DFT results

Within PET-MAD-S 1.6 (machine-learned potential), the (110) surface of InLi (Pm-3m) (t_film = 14.2 Å) is found to have a surface energy of 0.50 J/m^2.

The (11-20) surface of CdZn4Te5 (R3m) (4.3 Å film) was studied in PET-OMAD-S (machine-learned potential), where its surface energy equals 0.25 J/m^2.

Within PBE, the (010) surface of Ti5C2N3 (Immm) (4.3 Å film) is found to have a WF of 3.09 eV.

Within r2SCAN, the (100) surface of In2GaP3 (I-4m2) (4.0 Å film) is found to have an EA of 3.73 eV.

The (010) surface of ordered ZnS0.75Se0.25 (Cm) (t_film = 5.8 Å) was studied in LDA, where its EA equals 3.59 eV.

Within PBE, Ag3BrCl5Li3 (P3m1) is found to have a calculated max. energy gap near E_F of 1.562 eV and a calculated ε(lowest unoccupied) − ε(highest occupied) of 1.562 eV.

Within PBE, MgZnO2 (P-4m2) is found to have a low-frequency dielectric constant of 7.7.

Within PBEsol, the (11-20) surface of ordered Ga0.5Al0.5N (P3m1) (t_film = 7.9 Å) is found to have an EA of 3.61 eV.

The (110) surface of B2CoNi3 (Fmm2) (t_film = 3.6 Å) was studied in MACE-MPA-0 (machine-learned potential), where its surface energy equals 2.33 J/m^2.

Neutral interstitial H in Ti (Fm-3m) (27-site supercell, all Δμ = 0 relative to the elemental phases) was studied in MACE-MPA-0 (machine-learned potential), where its formation enthalpy equals -0.72 eV.

The (100) surface of tetragonal BaNi2As2 (I4/mmm) (8.2 Å film) was studied in PBEsol, where its WF equals 3.70 eV.

Within r2SCAN, Al5Sb2PAs2 (Cm) is found to have a m_h* (harmonic average over directions) of 0.354 m₀.

ordered PtS0.5SeTe0.5 (Pm) was studied in r2SCAN+rVV10 (remark: doubtful: it includes the strain energy of another functional's geometry), where its formation energy from the elements equals -0.42 eV atom⁻¹.

Within HSE06@PBE, the (10-10) surface of w-BN (P6_3mc) (t_film = 6.6 Å) is found to have an ionisation energy of 6.53 eV.

A 2D sheet of ordered W0.5Mo0.5SSe (Pm) (1L) was studied in r2SCAN+D3(BJ), where its mean distance to the closest neighbouring atom equals 2.445 angstrom, its vertical distance between the top and bottom atoms equals 3.223 angstrom, its cell length a equals 3.237 angstrom and its b equals 5.608 angstrom.

ordered Sc0.5Al0.5N (P3m1) was studied in PBE, where its calculated max. energy gap near E_F equals 3.100 eV and its calculated ε(lowest unoccupied) − ε(highest occupied) equals 3.100 eV.

ordered TaGa0.5Al0.5 (Pmmm) was studied in PBEsol, where its electronic DOS in a window of about ±0.2 eV centered on the Fermi energy equals 0.387 states/eV per atom and its mean carrier speed at the Fermi energy equals 5.684 10⁵ m/s.

Within HSE06@PBE, a 2D sheet of Ga2In4Se5Te (Cm) (1L) is found to have a calculated E_g^dir of 1.834 eV.

A Si-for-As substitution in ordered InP0.5As0.5 (R-3m) (25% Si doping) was studied in LDA, where its electronic DOS in a window of about ±0.4 eV centered on the Fermi energy equals 0.462 states/eV per atom.

A (001) film of MgCuAl2 (about 7 Å thick) was studied in LDA, where its calculated E_gap equals 0.00 eV.

A neutral In antisite on the Ga site (site 1 of 3) in ordered In0.5Ga0.5As (P1) (24-site supercell) was studied in r2SCAN, where its mean outward displacement of first-shell atoms from the defect site equals 0.120 angstrom and its largest host-atom relaxation distance equals 0.128 angstrom.

Within r2SCAN, ordered In0.4Ga0.6N (C2) is found to have a volume per atom of 12.9 Å^3/atom.

TiSi2O6 (C222) was studied in PBEsol, where its volume per atom equals 15.7 Å^3/atom.

C49-Si2Ti was studied in LDA, where its electronic DOS in a window of about ±0.2 eV centered on the Fermi energy equals 0.270 states/eV per atom.

Within PBE, baddeleyite-type HfO2 is found to have a cell length a of 5.164 angstrom, a b of 5.208 angstrom, a c-axis lattice parameter of 5.346 angstrom and a conventional-cell β of 99.65 degrees. When HfO2 (P21/c) is measured, a = 5.116, b = 5.172, c = 5.295 Å (on the paper's own axes).

Within MACE-MPA-0 (machine-learned potential), a Br-for-S substitution in hexagonal CdS (site fraction 1/24) is found to have a substitution energy of -0.07 eV.

Within rigid-ion Morse (force field), ordered Sn0.5Si0.5O2 (P2) is found to have a volume per atom of 16.0 Å^3/atom.

Within r2SCAN, Mn substituting for Co in YCo2B2 (I4/mmm) (1 in 10) is found to have an electronic DOS in a window of about ±0.4 eV centered on the Fermi energy of 0.402 states/eV per atom.

Within PBEsol, the (001) surface of GeSb (Fm-3m) (8.6 Å film) is found to have a mean distance to the closest neighbouring atom of 2.795 angstrom, a vertical distance between the film's topmost and bottommost nuclei of 5.664 angstrom and a shortest interatomic distance d_min of 2.757 angstrom.

Within PBEsol, a Sr-for-Ba substitution in cubic BaO3Sn (Pm-3m) (site fraction 1/8) is found to have a cell length a of 4.126 angstrom, a ⟨d⟩ from the doped site to its 12 NNs of 2.883 angstrom and a relative change in volume per atom of -0.640 %.

Within LAK, a neutral O vacancy (next to 1 Nb and 2 Ti) in HfNbO8Ti2 (Pmmm) (36-site supercell) is found to have an electronic DOS in a window of about ±0.4 eV centered on the Fermi energy of 0.196 states/eV per atom.

Within PBE, ordered Sr0.5Ca0.5TiO3 (P4/mmm) is found to have a volume per atom of 11.9 Å^3/atom.